Simulation summary

With revPBE+D3(BJ), we obtain for orthorhombic AlB$_{3}$N$_{4}$ [Imm2] a calculated band gap E$_{g}$ of 2.34 eV.
With PBE, we obtain for orthorhombic SnGeSi [Imm2] (+3% [100] uniaxial strain, lateral dimensions fixed) an elastic strain energy of 6.728 meV atom⁻¹ and a stress along the uniaxial loading direction (positive for tension) of 2.725 GPa.
With r²SCAN, we obtain for rhombohedral HfSi$_{5}$N$_{8}$ [R$\bar{3}$m] (fixed GeSi$_{5}$N$_{8}$ cell) an orientationally averaged effective hole mass (harmonic average) of 0.662 m_0.
Calculations on monoclinic ordered W$_{0.25}$Mo$_{0.75}$N [P2/m] (biaxial ε$_{∥}$ = +2.4%, (010) plane) with PBEsol yield a V/N of 10.1 Å^3/atom.
Calculations on cubic SnSi$_{2}$ [Fm$\bar{3}$m] with PBEsol+SOC yield an electronic DOS in a window of about ±0.2 eV centered on the Fermi energy of 0.593 states/eV per atom and an average band velocity magnitude at E$_{F}$ of 10.95 10⁵ m/s.
Calculations on WMo3S8 [Pmm2] (+3% biaxial strain in the (010) plane) with LDA yield a calculated band gap E$_{g}$ of 0.41 eV.
Calculations on a 2D slab of MoS$_{2}$ (under an in-plane biaxial strain of +1.2%) with MACE-MPA-0 (machine-learned potential) yield an elastic strain energy of 5.091 meV atom⁻¹ and a mean in-plane stress (σ$_{xx}$ + σ$_{yy}$)/2 (negative in compression) of 2.208 N/m.
Calculations on trigonal B$_{2}$NP [P3m1] (ε_[1$\bar{1}$00] = -1%, uniaxial) with BLYP yield a V/N of 9.0 Å^3/atom.
Calculations on a 2D slab of ordered W$_{0.5}$Mo$_{0.5}$Te$_{2}$ with vdW-DF-cx yield a CBM effective mass of 0.42 m_0.
Calculations on rhombohedral CSi$_{3}$ [R3m] (biaxial ε$_{∥}$ = +1.2%, (0001) plane) with PBEsol (remark: doubtful) yield an elastic strain energy of 2.139 meV atom⁻¹.
With PBEsol, we obtain for tetragonal Ru$_{2}$SnPb$_{3}$O$_{9}$ [P4/mmm] (biaxial ε$_{∥}$ = +3%, (001) plane) an out-of-plane strain normal to (001) of -1.784 %.
With rSCAN, we obtain for B32 AlLi (at p = 2.5 GPa) an electronic DOS in a window of about ±0.2 eV centered on the Fermi energy of 0.134 states/eV per atom.
With PBE, we obtain for tetragonal HfGeZr$_{2}$Se$_{8}$ [P$\bar{4}$2m] a V/N of 23.5 Å^3/atom.
With HSE03, we obtain for tetragonal VLiBr$_{4}$ [I4$_{1}$md] a magnetic moment per atom of 0.33 μ_B/atom.
With PET-MAD-S 1.6 (machine-learned potential), we obtain for B1 ScN (remark: without LO-TO splitting) a highest phonon wavenumber at q = 0 (without LO–TO splitting) of 364 cm⁻¹. Experimentally, ScN (Fm-3m) has a highest zone-centre phonon of 340.7 cm⁻¹ (film, spectroscopic ellipsometry).
Calculations on a 2D slab of ordered InTe$_{0.5}$Se$_{0.5}$ with r²SCAN yield an orientationally averaged effective hole mass (harmonic average) of 0.248 m_0 and an in-plane ⟨Y$_{2D}$⟩ of 48.86 N/m.
Calculations on hexagonal InYH$_{6}$O$_{6}$ [P$\bar{6}$] with LAK yield a formation energy of -1.74 eV per atom.
Calculations on monoclinic MoWNbS$_{6}$ [Cm] with PBE+D3(BJ) yield a d$_{min}$(W–first shell) of 2.392 Å and a first-shell W bond distance (max.) of 2.416 Å.
Calculations on TiMo4 [R-3m] (at 2 GPa) with PBEsol yield a V/N of 15.6 Å^3/atom.
With PET-OMat-S (machine-learned potential), we obtain for cubic Cu$_{3}$Au [Pm$\bar{3}$m] (fixed AuAg$_{3}$ cell) a bulk modulus B of 35 GPa. In the lab, unstrained Cu3Au (phase not stated) shows a bulk modulus of 151.8 GPa (300 K, cubic, from single-crystal elastic constants).
With PET-OMat-S (machine-learned potential), we obtain for monoclinic PtTaSe$_{4}$ [P2/m] (remark: doubtful: it includes the strain energy of another functional's geometry) a formation energy of -0.46 eV per atom.
Calculations on rhombohedral ordered W$_{0.5}$Mo$_{0.5}$S$_{2}$ [R3m] (biaxial ε$_{∥}$ = +1%, (0001) plane) with PBE+D3(BJ) yield an orientationally averaged effective hole mass (harmonic average) of 0.610 m_0, an elastic strain energy of 2.805 meV atom⁻¹ and a mean in-plane stress (negative in compression) of 2.773 GPa.
Calculations on In2O3 [Pbcn] with PBE yield a V/N of 12.8 Å^3/atom. In the lab, In2O3 (R-3c) shows a volume of 12.61 Å³/atom (diffraction).
With PBEsol, we obtain for orthorhombic AlYO$_{3}$ [Imma] (biaxial ε$_{∥}$ = -2%, (001) plane) a first-shell Al bond distance (max.) of 1.879 Å and an out-of-plane strain normal to (001) of 1.126 %.
Calculations on gamma-In$_{2}$S$_{3}$ (+2% equibiaxial strain in (0001), other strain components zero) with PBE+D3(BJ) yield a lowest zone-center optical phonon frequency (negative if imaginary) of -105.9 cm⁻¹.
Calculations on tetragonal PbCdPtFe [P4mm] (fixed FeNiCdPb cell) with PBEsol yield a mean NN distance of 2.730 Å and a ⟨d⟩ from the Pt site to its 14 NNs of 2.973 Å.
With PBEsol, we obtain for TiSiO4 [P2] (+4.5% shear strain between [100] and [001]) a mean NN distance of 1.676 Å, a d$_{min}$(O–first shell) of 1.624 Å and a first-shell O bond distance (max.) of 1.820 Å.
Calculations on orthorhombic ordered Si$_{0.75}$Ge$_{0.25}$O$_{2}$ [Cmmm] with MACE-MPA-0 (machine-learned potential) yield a bulk modulus B of 261 GPa.
Calculations on trigonal AlGaInN$_{3}$ [P3m1] (biaxial ε$_{∥}$ = +1.5%, (0001) plane) with r²SCAN yield an orientationally averaged effective hole mass (harmonic average) of 0.593 m_0.
Calculations on cubic perovskite TiBaO$_{3}$ with GLLB-SC (remark: doubtful) yield an orientationally averaged effective hole mass (harmonic average) of 1.357 m_0.
With PBE, we obtain for L12 Ni3Fe [Pm-3m] (-4.5% biaxial strain in the (001) plane, other dimensions held) a mean NN distance of 2.391 Å, a d$_{min}$(Fe–first shell) of 2.391 Å and a first-shell Fe bond distance (max.) of 2.448 Å.
With PBE+D3(BJ), we obtain for monoclinic ordered W$_{0.25}$Mo$_{0.75}$STe [Pm] a calculated band gap E$_{g}$ of 0.00 eV.